{"compound": "HfMoN2", "space_group": "P-6m2", "system": "at 8 GPa", "method": "LAK", "calculated bandgap energy [eV]": 0.00}
{"compound": "monoclinic Ta2Ru2C3", "space_group": "C2/m, #12", "method": "r2SCAN+rVV10", "E_f [eV per atom]": -0.18}
{"compound": "monoclinic LiH4PCO3", "space_group": "P21/c, #14", "system": "uniaxial [010] strain of +1.2%", "method": "r2SCAN+D3(BJ)-ATM", "remark": "doubtful: the cell may not be fully relaxed", "electron effective mass [m_0]": 0.61}
{"compound": "AuCu2Al", "space_group": "P4/mmm", "method": "DFT (LDA)", "mean density of states in a window of roughly ±0.2 eV centred on EF [states/eV per atom]": 0.301, "average Fermi velocity [10⁵ m/s]": 10.52}
{"compound": "triclinic AlAg7", "space_group": "P-1, #2", "method": "PET-MAD-S 1.6 (machine-learned potential)", "bulk modulus B [GPa]": 84}
{"compound": "monoclinic Sn2NbTiS8", "space_group": "P2/m, #10", "method": "r2SCAN+D3(BJ)", "mean density of states in a window of roughly ±0.4 eV centred on EF [states/eV per atom]": 0.295}
{"compound": "Au3Cu3Ga2", "space_group": "Pmmm", "method": "DFT (LDA)", "E_f [eV per atom]": -0.09}
{"compound": "monoclinic PtSn2ZrSe8", "space_group": "P2/m, #10", "system": "under an applied pressure of 2 GPa", "method": "HSE06+D3", "calculated bandgap energy [eV]": 0.66}
{"compound": "orthorhombic PdTi martensite", "system": "uniaxial [001] strain of +0.5%", "method": "MACE-MPA-0 (machine-learned potential)", "mean atomic volume [Å^3/atom]": 15.6, "experimental value": "unstrained PdTi (Pm-3m): volume = 16.08 Å³/atom (diffraction)"}
{"compound": "tetragonal Al5NiCo2", "space_group": "I4mm, #107", "system": "uniaxial [100] strain of -1.2%", "method": "EAM (force field)", "ΔE vs. the undeformed cell [meV per atom]": 1.162, "σ (uniaxial, tension positive) [GPa]": -2.522}
{"compound": "CoPt2Ni5", "space_group": "I4/mmm", "system": "+0.75% uniaxial strain along [001]", "method": "DFT-PBEsol", "mean density of states in a window of roughly ±0.2 eV centred on EF [states/eV per atom]": 1.385, "spin polarization near EF [%]": -68.06, "maximum local spin moment [μ_B]": 1.858, "ΔE vs. the undeformed cell [meV per atom]": 0.302, "σ (uniaxial, tension positive) [GPa]": 1.018}
{"compound": "tetragonal Al2Ti5W", "space_group": "P-4m2, #115", "method": "DFT-r2SCAN", "mean density of states in a window of roughly ±0.2 eV centred on EF [states/eV per atom]": 1.123, "spin polarization near EF [%]": 18.62, "maximum local spin moment [μ_B]": 0.424}
{"compound": "tetragonal Au9MnTa2", "space_group": "P4/mmm, #123", "method": "PET-OMat-S (machine-learned potential)", "mean atomic volume [Å^3/atom]": 17.9}
{"compound": "La2As", "space_group": "I4/mmm", "method": "MACE-MPA-0 (machine-learned potential)", "c44 [GPa]": 29.30, "ν (Hill average)": 0.262, "polycrystalline longitudinal sound velocity [km s⁻¹]": 3.824, "transverse sound velocity vt of the polycrystalline aggregate [km s⁻¹]": 2.171, "θD from elastic constants [K]": 234.9}
{"compound": "cubic MgPo", "space_group": "F-43m, #216", "method": "DFT-HSE06", "bulk modulus B [GPa]": 32}
{"compound": "triclinic CH8N4O4Te", "space_group": "P-1, #2", "method": "HSE06+D3(BJ)", "electron effective mass [m_0]": 0.95}
{"compound": "monoclinic ZnSn2BeTe4", "space_group": "C2/m, #12", "method": "DFT-HSE06", "mean density of states in a window of roughly ±0.2 eV centred on EF [states/eV per atom]": 0.192}
{"compound": "rhombohedral Li3SbS3", "space_group": "R-3, #148", "system": "+2% biaxial (0001) strain at constant perpendicular cell length", "method": "DFT-HSE06", "calculated minimum direct energy gap [eV]": 3.032}
{"compound": "cubic SnRuLa3", "space_group": "Pm-3m, #221", "system": "under an applied pressure of 4 GPa", "method": "optPBE-vdW", "mean atomic volume [Å^3/atom]": 30.7}
{"compound": "monoclinic Ir2Cr", "space_group": "C2/m, #12", "method": "DFT-r2SCAN", "length of lattice vector a [Å]": 9.698, "b lattice parameter [Å]": 2.686, "unit-cell edge length c [Å]": 6.302, "density [g/cm^3]": 18.20, "average nearest-neighbor distance [Å]": 2.577, "lattice angle β of the conventional cell [degrees]": 103.9}
{"compound": "monoclinic Co6PtIrSi4", "space_group": "Pm, #6", "system": "(001) plane strained biaxially by -1%", "method": "DFT-PBEsol", "length of lattice vector a [Å]": 5.078, "b lattice parameter [Å]": 3.694, "unit-cell edge length c [Å]": 7.152, "density [g/cm^3]": 10.56, "average nearest-neighbor distance [Å]": 2.291, "shortest Ir nearest-neighbour distance [Å]": 2.374}
{"compound": "tetragonal BaRb2SiSe4", "space_group": "I-42m, #121", "method": "SG4", "electron effective mass [m_0]": 0.30}
{"compound": "tetragonal CaSr2NAs", "space_group": "P4/mmm, #123", "method": "DFT-r2SCAN", "E_f [eV per atom]": -1.14}
{"compound": "rock-salt InN", "system": "under an applied pressure of 1 GPa", "method": "MACE-MPA-0 (machine-learned potential)", "bulk modulus B [GPa]": 178, "experimental value": "InN (Fm-3m) at ambient pressure: bulk modulus = 170 GPa"}
{"compound": "monoclinic TaBiBa2O6", "space_group": "C2/m, #12", "system": "uniaxial [001] strain of +0.75%", "method": "DFT-HSE06", "length of lattice vector a [Å]": 10.45, "b lattice parameter [Å]": 6.016, "unit-cell edge length c [Å]": 6.138, "density [g/cm^3]": 8.040, "average nearest-neighbor distance [Å]": 2.170, "shortest Ta nearest-neighbour distance [Å]": 1.993}
{"compound": "rhombohedral Al2Ga3N4P", "space_group": "R3m, #160", "system": "under an applied pressure of 9 GPa", "method": "DFT-r2SCAN", "length of lattice vector a [Å]": 3.201, "unit-cell edge length c [Å]": 40.17, "density [g/cm^3]": 4.893, "average nearest-neighbor distance [Å]": 1.930, "shortest N nearest-neighbour distance [Å]": 1.865, "longest N–X distance (X = first-shell neighbor) [Å]": 1.952}
{"compound": "Ag2CdZn3Ga2S8", "space_group": "P1", "system": "at 4 GPa", "method": "DFT-PBEsol", "calculated minimum direct energy gap [eV]": 1.589}
{"compound": "tetragonal CuAg7", "space_group": "P4/mmm, #123", "system": "(110) plane strained biaxially by +1%", "method": "MACE-MPA-0 (machine-learned potential)", "mean atomic volume [Å^3/atom]": 17.4}
{"compound": "monoclinic NbInO4", "space_group": "P2/c, #13", "system": "(001) plane strained biaxially by +2%", "method": "HSE06+BSE", "lowest direct exciton binding energy [eV]": 0.466, "first bright exciton energy EX [eV]": 4.403, "index of refraction at 589 nm (excitons included)": 2.314}
{"compound": "orthorhombic NiCo3Fe", "space_group": "Pmm2, #25", "system": "using the IrCo3Ni cell parameters", "method": "DFT-PBEsol", "mean density of states in a window of roughly ±0.4 eV centred on EF [states/eV per atom]": 1.456, "spin polarization near EF [%]": -0.24, "maximum local spin moment [μ_B]": 2.444}
{"compound": "tetragonal TlLi2AsS4", "space_group": "I-42m, #121", "system": "(100) plane strained biaxially by +1%", "method": "DFT-r2SCAN", "mean atomic volume [Å^3/atom]": 22.8}
{"compound": "tetragonal Ga6NiSr", "space_group": "P4/mmm, #123", "method": "MACE-MPA-0 (machine-learned potential)", "remark": "without LO-TO splitting", "maximum zone-center phonon frequency (no LO-TO splitting) [cm⁻¹]": 227}